Calculated properties

Within DFT-PBEsol, Ti₃MoSi₃Ge (Pm, No. 6) (ε_[100] = -3%, uniaxial) (remark: doubtful: it relaxed to a cell whose proportions differ from the given one's by over 8%) is found to have a volume of 14.3 Å^3/atom. Within PET-OMat-S (machine-learned potential), Re₆CdGeC₂ (P4/mmm, No. 123) is found to have a volume of 14.0 Å^3/atom. Within PET-OMat-S (machine-learned potential), hcp Ru (P63/mmc) (-2.4% biaxial strain in the (10-10) plane) is found to have a volume of 13.3 Å^3/atom. In the lab, unstrained Ru (P63/mmc) shows a volume of 13.55 Å³/atom (diffraction). Within rigid-ion Morse (force field), Ba3MgSn4O12 (Pmm2) is found to have a volume of 13.8 Å^3/atom.